At the GGA-PBE level, rhombohedral Ge5SiC2 (R3m, rhombohedral) (-2% biaxial strain parallel to (0001)) shows a volume of 17.0 Å³ per atom.

According to SevenNet-l3i5+D3(BJ) (machine-learned potential), AsAlO3 (R3m) (at 3 GPa) has a volume of 11.0 Å³ per atom.

According to EAM (force field), monoclinic PdNi2 (C2/c, monoclinic) has a volume of 12.4 Å³ per atom.

At the GGA-PBE level, orthorhombic NaLaHf2O6 (Amm2, orthorhombic) (relaxed from the Cm phase) shows a volume of 13.9 Å³ per atom.

At the GGA-PBE level, RuPtCu2Al8 (C2) shows a volume of 15.5 Å³ per atom.

According to GGA-PBE, Pt (Fm-3m) has a volume of 15.6 Å³ per atom. In experiments on it, the volume is 15.09 Å³/atom (diffraction).

At the GGA-PBE level, trigonal Ta2CN (P3m1, trigonal) shows a volume of 13.6 Å³ per atom.

According to MACE-MPA-0+D3(BJ) (machine-learned potential), ScGa3O6 (Cm) has a volume of 11.3 Å³ per atom.

According to PBE+U, cubic MnHf3O4F6 (Fm-3m, cubic) has a volume of 11.2 Å³ per atom.

At the GGA-PBE level, monoclinic CoRu3Si4 (Pm, monoclinic) (8 GPa) shows a volume of 12.8 Å³ per atom.

At the GGA-PBE level, Mn (Im-3m) (remark: not the ground state) shows a volume of 10.9 Å³ per atom. In the lab, Mn (I-43m) shows a volume of 12.21 Å³/atom (298 K, diffraction).

At the LDA level, ZrS2 (Fm-3m) shows a volume of 19.3 Å³ per atom.

At the GGA-PBE level, h-ScN (P63/mmc) shows a volume of 13.6 Å³ per atom. In experiments on ScN (Fm-3m), the volume is 10.94 Å³/atom (diffraction).

According to vdW-DF-cx, trigonal LiSbTe2 (P-3m1, trigonal) (ε_[0001] = -1%, uniaxial) has a volume of 28.0 Å³ per atom.

At the PET-MAD-S 1.6 (machine-learned potential) level, tetragonal TaZr2N3 (I4/mmm, tetragonal) (ε_[100] = +4.5%, uniaxial) shows a volume of 11.8 Å³ per atom.

According to Buckingham (force field), anatase TiO2 (I41/amd, tetragonal) (+1% biaxial strain parallel to (110)) has a volume of 11.4 Å³ per atom. In experiments on unstrained TiO2 (I41/amd), the volume is 12.01 Å³/atom (diffraction).

According to LDA, monoclinic GeSi2C2Sn (Cm, monoclinic) (+1.5% biaxial strain parallel to (100)) has a volume of 14.9 Å³ per atom.

According to PBE+D3(BJ), B4N3Sb (Imm2) has a volume of 13.4 Å³ per atom.

At the GFN1-xTB (tight binding) level, monoclinic Ga2Al2As3Bi (Pm, monoclinic) (ε_[100] = -0.5%, uniaxial) shows a volume of 26.3 Å³ per atom.

According to GGA-PBEsol, rhombohedral La2TiFeO6 (R-3, rhombohedral) (+1% biaxial strain parallel to (0001)) has a volume of 12.1 Å³ per atom.

At the EAM (force field) level, L11 NiCu (1.5 GPa) shows a volume of 11.2 Å³ per atom.

At the GGA-PBE level, monoclinic Pb3Se2Te (C2/c, monoclinic) (-1.6% biaxial strain parallel to (100)) shows a volume of 31.3 Å³ per atom.

According to GGA-PBE, SnO2 (P3221) has a volume of 18.3 Å³ per atom. In the lab, SnO2 (P42/mnm) shows a volume of 11.92 Å³/atom (diffraction).

According to SevenNet-l3i5 (machine-learned potential), Al2S3 (R-3c) has a volume of 17.5 Å³ per atom.

At the LDA level, trigonal Bi2Te (P-3m1, trigonal) (-0.75% biaxial strain parallel to (0001)) shows a volume of 32.8 Å³ per atom.

At the SevenNet-0 (machine-learned potential) level, tetragonal RuMo4 (I4/mmm, tetragonal) (3 GPa) (remark: doubtful: it relaxed to a cell whose proportions differ from the given one's by over 8%) shows a volume of 15.5 Å³ per atom.

At the PET-OMat-S (machine-learned potential) level, cubic CsSnBr3 (Pm-3m) (+1% uniaxial strain along [110]) shows a volume of 41.2 Å³ per atom.

At the r²SCAN level, α-AgSbS2 (C2/c, monoclinic) (ε_[001] = -1.5%, uniaxial) shows a volume of 24.1 Å³ per atom. Experimentally, unstrained AgSbS2 (C2/c) has a volume of 23.17 Å³/atom (diffraction).

According to LAK, rock salt VN (Fm-3m, cubic) has a volume of 8.9 Å³ per atom. Experimentally, it has a volume of 8.82 Å³/atom (293 K, diffraction).

According to r²SCAN, 19H-SiC (P3m1, trigonal) (-1.5% biaxial strain parallel to (0001)) has a volume of 10.0 Å³ per atom. As measured, unstrained SiC (P3m1) has a volume of 10.34 Å³/atom (diffraction).

According to vdW-DF2, hexagonal Rh3Co3Al2 (P-6m2, hexagonal) has a volume of 14.1 Å³ per atom.

At the PET-MAD-S 1.6 (machine-learned potential) level, Pb2CO3Br2 (P4/mbm) (at 5 GPa) shows a volume of 18.2 Å³ per atom. Experimentally, Pb2CO3Br2 (P4/mbm) at ambient pressure has a volume of 19.67 Å³/atom (diffraction).